Simulation summary

We ran PET-OMat-S (machine-learned potential) on TiTa2NbO8 in Immm (+1% uniaxial strain along [100]) and found that its volume is 11.9 A^3/atom.
We ran MACE-MPA-0 (machine-learned potential) on O₂Ti in P3₁21, #152 (ε_[1-100] = +0.8%, uniaxial) and found that its volume is 19.8 A^3/atom. When unstrained O2Ti (P42/mnm) is measured, the volume is 10.41 Å³/atom (diffraction).
We ran DFT (PBEsol) on Pb3SSe2 in I4/mmm and found that its volume is 27.5 A^3/atom.
We ran DFT (PBE) on zinc blende AsGa (ε_[111] = +1%, uniaxial) and found that its volume is 24.1 A^3/atom. In the lab, unstrained AsGa (F-43m) shows a volume of 22.59 Å³/atom (diffraction).
When GeMgN₂ in P3m1, #156 (external pressure of 4 GPa) is calculated with PET-OMat-S (machine-learned potential), the volume is 12.0 A^3/atom.
We ran DFT (PBE) on AgAlCuRh in F-43m, #216 and found that its volume is 14.5 A^3/atom.
When Fe in Fm-3m, #225 ((110) biaxial strain, ε = +4.5%) is calculated with MACE-MPA-0 (machine-learned potential), the volume is 11.6 A^3/atom. Experimentally, unstrained Fe (Fm-3m) has a volume of 11.58 Å³/atom (diffraction).
We ran DFT (PBE) on Br₆Cs₂PbSn in P4/mmm, #123 ((110) biaxial strain, ε = -2.4%) and found that its volume is 41.2 A^3/atom.
When ordered Ga₀.₆Al₀.₄Sb in R3m, #160 (ε_[11-20] = +3%, uniaxial) is calculated with MACE-MPA-0 (machine-learned potential), the volume is 30.2 A^3/atom.
When CaIPZn in R3m, #160 is calculated with AM05, the volume is 27.7 A^3/atom.
We ran PET-OMat-S (machine-learned potential) on K2NiF4-type MoO₄Sr₂ and found that its volume is 14.9 A^3/atom.
When LaMnPS in P4/nmm, #129 is calculated with DFT (PBEsol), the volume is 17.9 A^3/atom.
When 33R-SiC in R3m is calculated with PET-OMAD-S (machine-learned potential), the volume is 10.4 A^3/atom. When SiC (P3m1) is measured, the volume is 10.34 Å³/atom (diffraction).
We ran PBE+D3(BJ) on CuO in P6₃/mmc, #194 (external pressure of 3 GPa) and found that its volume is 11.8 A^3/atom. Measurements on CuO (C2/c) at ambient pressure find a volume of 10.11 Å³/atom (diffraction).
When ordered Mg₀.₅Hg₀.₅Te₅ in C2/m, #12 is calculated with SevenNet-l3i5 (machine-learned potential), the volume is 34.9 A^3/atom.
When Au₃InSn₄ in P-3m1, #164 ((11-20) biaxial strain, ε = -2.25%) is calculated with DFT (PBEsol), the volume is 23.7 A^3/atom.